DFT results

compound & space group & system & measured & functional & remark & result \\
\hline
HfTi2N3 & I4/mmm & - & - & SevenNet-0 (machine-learned potential) & without LO-TO splitting & maximum zone-center phonon frequency (no LO-TO splitting) 556 1/cm \\
Ba$_2$BiO$_6$Sc & #225 & P4/mmm order with 100% unlike pairs & - & MACE-MPA-0 (machine-learned potential) & - & aggregate shear-wave velocity V$_S$ 3.300 km/s; elastic Debye temperature θ$_D$ 438.9 K \\
MgCdPb2O4 & P4mm & - & - & r²SCAN+rVV10 & doubtful & hole effective mass m$_h$* harmonically averaged over directions 1.039 m_0 \\
Cu$_4$Mg$_2$S$_3$Se$_3$ & #156 & - & - & PET-MAD-S 1.6 (machine-learned potential) & - & wavenumber of the lowest-lying optical phonon at the Brillouin zone centre (negative if imaginary) 26.24 1/cm \\
InN$_4$Sc$_2$Y & #119 & +1.5% biaxial strain in the (001) plane & - & SevenNet-l3i5 (machine-learned potential) & - & E(ε) − E(0) 5.329 meV per atom; mean in-plane stress σ$_∥$ (positive = tensile) 4.320 GPa \\
Pd4Se3S5 & R3 & +0.8% biaxial strain in the (0001) plane & - & PW91 & - & density of electronic states g(E) within roughly 0.4 eV on either side of the Fermi level 0.580 states/eV per atom \\
GaIn$_2$N$_3$ & #156 & - & - & PBEsol & - & volumetric mass density 6.695 g/cm³; mean nearest-neighbour (NN) spacing 2.055 Å; lattice parameter a 3.417 Å; c-axis length 16.75 Å; average distance from the In site to its 4 nearest neighbors 2.130 Å \\
CuPt-ordered AsGa$_2$P & - & +0.75% biaxial strain in the (0001) plane & - & PET-MAD-S 1.6 (machine-learned potential) & without LO-TO splitting & maximum zone-center phonon frequency (no LO-TO splitting) 341 1/cm \\
MoSe$_4$W & - & 2D sheet, +2.4% biaxial strain in its plane & - & GFN1-xTB (tight binding) & - & E(ε) − E(0) 11.95 meV per atom; mean normal membrane stress (tension positive) 2.392 N/m \\
PtSe$_4$Sn & #164 & - & - & LDA & - & density of electronic states g(E) within roughly 0.2 eV on either side of the Fermi level 0.191 states/eV per atom \\
AsGa$_6$N$_5$ & #157 & +1.6% biaxial strain in the (0001) plane & - & GFN1-xTB (tight binding) & - & cell volume per atom 14.7 Å^3/atom \\
Mn & #229 & - & Mn (I-43m): volume 12.20 Å³/atom (diffraction) & PBEsol & - & cell volume per atom 10.4 Å^3/atom \\
AsCs$_3$ & #225 & at 2 GPa & AsCs3 (P63cm) at ambient pressure: volume 46.77 Å³/atom (293 K, diffraction) & PBE & - & cell volume per atom 39.6 Å^3/atom \\
Os$_2$ReSi$_2$Y & #65 & at 1.5 GPa & - & PBE & - & distance from Os to its farthest first-shell neighbor 2.779 Å; ΔV/V$_0$ -0.688 % \\
Cd$_5$S$_2$Se$_4$Zn & #156 & - & - & PBE & - & electron band mass 0.09 m_0 \\
Mn$_3$Na$_2$O$_8$Ru & #186 & - & - & r2SCAN & - & magnetization M 1.07 μ_B/atom \\
Cd2HgS3 & Imm2 & -1.5% biaxial strain in the (001) plane & - & PBEsol & - & calculated min. direct gap 0.425 eV \\
Hf$_3$N$_7$TiZr$_3$ & #107 & - & - & PBE & - & cell volume per atom 11.6 Å^3/atom \\
α-cristobalite SiO2 & P41212 & - & volume 14.36 Å³/atom (301 K, diffraction) & PBE & - & cell volume per atom 15.3 Å^3/atom \\
marcasite FeS$_2$ & #58 & +1% biaxial strain in the (001) plane & - & HSE06 & - & calculated electronic band gap 1.98 eV \\
FeO$_6$Sr$_2$Ti & #123 & - & - & PBEsol & - & formation energy from the elements -2.68 eV atom⁻¹ \\
AlCsO$_2$ & #227 & - & a = 8.098 Å (diffraction) & PBE & - & volumetric mass density 4.601 g/cm³; mean nearest-neighbour (NN) spacing 2.185 Å; lattice parameter a 8.213 Å; average distance from the Cs site to its 20 nearest neighbors 3.465 Å \\
CoGePt$_5$Si$_5$ & #6 & - & - & r2SCAN & - & density of electronic states g(E) within roughly 0.4 eV on either side of the Fermi level 0.152 states/eV per atom \\
AlIn$_4$P$_2$Sb$_3$ & #160 & on the lattice of In4AlAs2Sb3 & - & HSE06+D3(BJ) & - & calculated electronic band gap 0.00 eV \\